Calculations on rocksalt ScSe (No. 225) ((001) in-plane biaxial strain of +2%) with MACE-MPA-0 (machine-learned potential) yield a V/N of 21.1 Å3/atom. Measurements on unstrained ScSe (Fm-3m) find a volume of 20.09 Å³/atom (diffraction).